Simulation summary

With r2SCAN, we obtain for ordered In0.2Ga0.8As0.5Sb0.5 in Cm (biaxially strained by -2% in the (001) plane) a theoretical band gap of 0.00 eV.
With PBE+U, we obtain for NaLa4CoO8 in Cmmm a theoretical gap between filled and empty bands at the mesh's k-points, which can be wider than the band gap (0 if under 0.1 eV) of 2.08 eV.
Calculations on vacancy-ordered double perovskite cesium hexachloroplatinate in Fm-3m with PBE0 yield a theoretical smallest direct gap of 4.223 eV. In the lab, it shows an optical gap of 2.16 eV (powder).
With PBEsol, we obtain for YInSnMoS8 in I-4m2 a theoretical band gap of 0.00 eV.